Simulation summary

According to PBEsol, ordered Cd₀.₅Hg₀.₅Te (P3m1, #156) has a mean atomic volume of 34.5 Å³/atom.
At the PBEsol level, HfTi₃C₃N (R3m, #160) (-0.5% biaxial strain in the (0001) plane) shows a mean atomic volume of 10.3 Å³/atom.
According to PBE+D3(BJ), Na₃SI (Pm-3m, #221) has an enthalpy of formation of -1.28 eV atom⁻¹.
According to PBEsol, Mg2Pt (P6222) has an enthalpy of formation of -0.66 eV atom⁻¹. Experiment gives Mg2Pt (I4/mcm) a formation enthalpy of -195.6 kJ/mol (powder, 298 K, solution calorimetry in tin).
According to GW (G0W0 from PBE), cubic CaTiO₃ has a computed energy band gap of 3.36 eV. Experiment gives CaTiO3 (Pnma) a band gap of 3.24 eV (powder, diffuse reflectance).
According to PBEsol, Pb₄SnSe₅ (I4/mmm, #139) (+1.2% biaxial strain in the (001) plane) has an out-of-plane strain normal to (001) of -0.211 %.
At the LDA level, ScAlAs2 (P4/mmm) shows an average Fermi velocity of 6.045 10⁵ m/s, a G_H of 48.34 GPa, an isotropic Young's modulus in the Voigt–Reuss–Hill (VRH) scheme of 123.1 GPa, a c11 of 166.3 GPa, a c12 of 72.97 GPa and a c13 of 40.23 GPa.
According to PBEsol, SnSe (F-43m, #216) has a calculated density of 4.452 g/cm³, an average distance from each atom to its closest neighbor of 2.882 Å, an a of 6.656 Å and a closest interatomic contact involving tin of 2.882 Å. When SnSe (Pnma) is measured, the density is 6.179 g/cm³ (273 K).